Formula  Space group  System  Method  Remark  Result  measured
Sb1 Sc1 Sn1 Te4  -  sheet  DFT (PBEsol)  -  theoretical E_gap 0.8 eV  -
L10 NiFe  P4/mmm  (110) surface, 10.5 Å film  DFT (PBEsol)  -  magnetic moment per atom 1.7 Bohr magnetons per atom  -
(010) Ba2 La1 Nb1 O6 surface  C2/m  6.1 Å thick film  DFT (PBE)  -  ionisation energy 4.6 eV  -
ordered Sc0.5Al0.5N  -  (11-20) film, thickness ≈ 9 Å, indexed as {110} in the underlying cubic cell  r2SCAN meta-GGA  -  ionisation energy 3.9 eV  -
2H-SnS2  -  sheet, layer number N = 1  PBE+D3(BJ)  -  theoretical direct band gap 1.818 eV  bulk SnS2 (CdI2 type (C6), P-3m1): smallest direct gap = 2.88 eV (direct transition, optical absorption)
ordered CaSe0.5S0.5  P4/mmm  -  PET-MAD-S 1.6+D3(BJ) (machine-learned potential)  -  modulus of rigidity (Hill average) 39.35 GPa; modulus of elasticity (Hill average) 95.62 GPa; mixing energy relative to CaS and CaSe in the Fm-3m structure 14.84 meV atom⁻¹; Poisson's ratio from the Hill-averaged bulk and shear moduli 0.215; longitudinal wave speed c_L in a polycrystal 5.752 km s⁻¹; v_t (polycrystal) 3.466 km s⁻¹  -
(11-20) ordered Ga0.5Al0.5N surface  P3m1  4.7 Å thick film  RPBE  -  ionisation energy 5.3 eV  -
LiAg  R-3m  (10-10) surface, 4.2 Å film  DFT (PBE)  -  N(E) within ~0.2 eV of E_F 0.407 states/eV per atom  -
(001) α-NaHg surface  -  10.7 Å thick film  r2SCAN meta-GGA  doubtful: it includes the strain energy of another functional's geometry  surface energy per unit area 0.3 J/m²  -
tetragonal ZrO2  -  niobium substitutional on zirconium, site fraction 1/8  WC  doubtful: it includes the strain energy of another functional's geometry  energy of substitution 3.4 eV  -
ordered Mg0.5Zn0.5O  R-3m  neutral missing oxygen atom, 28-atom cell, chemical potentials of the pure elements  r2SCAN meta-GGA  -  ΔE_f 5.7 eV  -
Mg3Ni20B6  Fm-3m  Co substituting for Ni (14-fold site), 1 in 20  r2SCAN meta-GGA  doubtful  N(E) within ~0.4 eV of E_F 0.659 states/eV per atom; spin polarization around the Fermi energy -10.26 %  -
ordered Mg0.5Zn0.5Se  P3m1  cadmium substitutional on zinc, site fraction 1/9  HSE06@PBE  -  theoretical max. energy gap near E_F 2.687 eV; theoretical HOMO-LUMO gap 2.687 eV  -
C5 Hf2 Ti2 W1  R3m  -  r2SCAN+rVV10  -  N(E) within ~0.4 eV of E_F 0.211 states/eV per atom  -
B1 N1  P-6m2  sheet, 2-layer  GLLB-SC  -  effective mass of electrons 0.55 m₀  -
(11-20) wurtzite MgTe surface  -  16.0 Å thick film  DFT (PBEsol)  -  ionisation energy 5.9 eV  -
C3 N1 Ti4  Pm-3m  neutral nitrogen-on-carbon antisite, cell size N_atoms = 32  r2SCAN meta-GGA  -  N(E) within ~0.4 eV of E_F 0.241 states/eV per atom  -
(10-10) Mo2 N1 surface  P6_3/mmc  7.5 Å thick film  DFT (PBE)  -  mean distance to the closest neighbouring atom 2.124 Å; film thickness (nucleus to nucleus) 5.491 Å; shortest interatomic distance 2.083 Å  -
(100) Al3 P1 Sb2 surface  Imm2  6.3 Å thick film  DFT (PBEsol)  doubtful: the gap is so narrow that the bands may be crossed or inverted  theoretical direct band gap 0.265 eV  -
Co4Pd3  C2/m  (100) surface, 10.4 Å film  MEAM (force field)  -  surface energy per unit area 2.2 J/m²  -
Lu1 O3 Y1  P3m1  -  BLYP  -  theoretical direct band gap 4.649 eV  -
GaAl2NP2  I-4m2  (100) surface, 7.3 Å film  r2SCAN+D3(BJ)  -  CBM depth below vacuum 3.9 eV  -
gray tin (Sn)  -  -  DFT (PBEsol)  -  V/N 35 Å3/atom  volume = 34.19 Å³/atom (diffraction)
(111) cubic Ag2O surface  Pn-3m  5.4 Å thick film  HSE06+D3(BJ)  -  theoretical E_gap 1.6 eV  Ag2O (Pn-3m): band gap = 1.46 eV (p-type)